DFT results

crystal; space group; case; functional; remark; result; experimental value
MoTe₄Zr; -; sheet; hybrid DFT (HSE06); -; E_vac − EF 5.00 eV; -
ordered Zn₀.₅Hg₀.₅Se₀.₅Te₀.₅; R3m; -; DFT (PBEsol); -; atomic volume 28.3 Å³ per atom; -
AuCoLi₂Mg₄; R-3m; -; DFT (PBEsol); -; "lattice parameter a 4.516 Å; lattice parameter c 22.21 Å; ρ 4.660 g/cm^3; nearest-neighbor distance averaged over all atoms 2.700 Å; d_min(Li–first shell) 2.702 Å; longest Li–neighbour distance in the first coordination sphere 3.212 Å"; -
ordered Sn₀.₅Si₀.₅TeF; Pmn2₁; -; rev-vdW-DF2; -; E_form -1.22 eV/atom; -
InGaAl2O6; Cm; +1.5% biaxial strain in the (100) plane; DFT (PBEsol); -; "E_strain 3.826 meV/atom; mean in-plane normal stress in the tension-positive convention 3.883 GPa"; -
AuZr₂; I4/mmm; -; revTPSS; -; "N(E) within ~0.2 eV of EF 0.520 states/eV per atom; average Fermi velocity 4.278 10⁵ m/s"; -
BiLa₂O₆Ru; R3; at 10 gigapascals; DFT (PBE); -; atomic volume 13.8 Å³ per atom; -
CuLi₂Mn₃O₈; R-3m; -; DFT (r2SCAN); -; "N(E) within ~0.4 eV of EF 0.176 states/eV per atom; spin polarisation in the vicinity of the Fermi level -88.44 %; maximum local spin moment 2.505 μB"; -
Hf₂O₈RuV; Cmm2; -; DFT (PBEsol); -; maximum local spin moment 0.717 μB; -
ordered WSe₁.₂₅Te₀.₇₅; Cm; biaxially strained by +1.6% in the (100) plane; SevenNet-0+D3(BJ) (machine-learned potential); -; "E_strain 6.201 meV/atom; mean in-plane normal stress in the tension-positive convention 2.782 GPa"; -
Ni; Fm-3m; -; DFT (PBE); -; "N(E) within ~0.2 eV of EF 1.653 states/eV per atom; average Fermi velocity 2.859 10⁵ m/s; spin polarisation in the vicinity of the Fermi level -78.66 %; maximum local spin moment 0.638 μB"; ordered moment 0.62 μB (for Ni, neutron scattering)
VFe7B4; Cmm2; -; revPBE; doubtful: it includes the strain energy of another functional's geometry; E_form -0.28 eV/atom; -